Computed values

Bi2Se2Te (R3m) / B1WC / calculated band gap: 0.9 eV; vs measured: Bi2Se2Te (alloy, R-3m): band gap 0.25 eV (ARPES at 10-80 K)
Sr4GeS5 (I4), at 2 GPa / GGA-PBEsol / static permittivity: 28
Au$_2$Al (P2$_1$/m) / r²SCAN / energy of formation: -0.3 eV/atom; vs measured: Au2Al (phase not stated): formation enthalpy -25 kcal/mol (298 K)
InGa3P3Sb (R3m) / DFT-LDA / density of states within about 0.2 eV of the Fermi level: 0.136 states/eV per atom
CdN$_6$ (C2), pressurized to 5 GPa / GGA-PBEsol / volume: 12 Å³/atom
Mo$_3$TiC$_4$ (Cmmm) / GGA-PBEsol / energy of formation: -0.2 eV/atom
ordered InP$_{0.5}$Sb$_{0.5}$ (I$\bar{4}$2d) / GGA-PBEsol / elastic constant C44: 34.07 GPa / Poisson's ratio (Hill average): 0.292 / Vickers hardness (empirical estimate): 3.854 GPa / longitudinal speed of sound in a polycrystal: 4.028 km/s / transverse speed of sound in a polycrystal: 2.182 km/s / elastic Debye temperature: 234.3 K
NiSnO2 (P63/mmc) / PBEsol+DMFT (remark: not the ground state) / largest lasting moment of a d shell in the paramagnet: 1.817 μB / largest instantaneous moment of a d shell: 1.871 μB
Mg2MoPt3 (P4/mmm) / r²SCAN / volume: 15 Å³/atom
Cu$_2$MgGeS$_2$Te$_2$ (Fmm2), lattice parameters set to Cu$_2$CdGeS$_2$Te$_2$ values / evGW0@r2SCAN / calculated smallest direct gap: 0.838 eV
hexagonal ZnSe, shear strain of +3.6% between the [11$\bar{2}$0] and [1$\bar{1}$00] directions / r2SCANh / calculated band gap: 2.4 eV; vs measured: unstrained ZnSe (wurtzite, P63mc): band gap 2.8 eV
Heusler ZrPd$_2$In / PET-OMAD-S (machine-learned potential) / lowest optical phonon at the zone centre (negative if imaginary): 83.88 cm⁻¹
Ti$_2$Ag$_2$NiCuZn$_2$ (P$\bar{4}$m2) / PET-OMat-S (machine-learned potential) / energy of formation: -0.1 eV/atom
Rb$_2$NbSeCl$_5$ (I4mm), pressurized to 6 GPa / optB88-vdW / calculated band gap: 1.1 eV
In$_5$GaP$_5$Bi (Pmm2) / TPSS / density of states within about 0.4 eV of the Fermi level: 0.074 states/eV per atom
WPt$_2$Cu (P4/mmm) / HSE (remark: doubtful: it includes the strain energy of another functional's geometry) / energy of formation: -0.3 eV/atom
RbScO$_2$ (P6$_3$/mmc), ε_[1$\bar{1}$00] = -1%, uniaxial / GGA-PBEsol / static permittivity: 18
α-Zn$_2$V$_2$O$_7$, under biaxial strain of +3% in the (001) plane / GGA-PBEsol (remark: without LO-TO splitting) / top optical phonon: 949 cm-1
Nb$_{11}$Cu (Immm) / GGA-PBEsol / calculated band gap: 0.0 eV
ScRhPtAu (Pmmm) / GGA-PBEsol / transverse speed of sound in a polycrystal: 2.515 km/s / elastic Debye temperature: 334.7 K
SnCdHgZnS4 (Pm) / r²SCAN (remark: doubtful) / hole mass (harmonic mean over directions): 0.637 m_e
Y$_2$O$_2$ClBr (P4mm), lattice parameters set to La$_2$O$_2$ClBr values / GGA-PBEsol / lowest optical phonon at the zone centre (negative if imaginary): 16.58 cm⁻¹ / mean electronic relative permittivity: 4.372 / long-wavelength refractive index (mean over directions): 2.091 / birefringence (extraordinary less ordinary index): -0.100
Cu (Fm$\bar{3}$m), under biaxial strain of +1% in the (110) plane / r2SCAN+D3(BJ) / volume: 11 Å³/atom; vs measured: unstrained Cu (Fm-3m): volume 11.60 Å³/atom (diffraction)
MgZn3O4 (P-43m) / PET-OMAD-S (machine-learned potential) / mean lattice thermal conductivity at 300 K: 32.60 W/(m K) / mean lattice thermal conductivity at 300 K with a single isotope of each element: 35.15 W/(m K)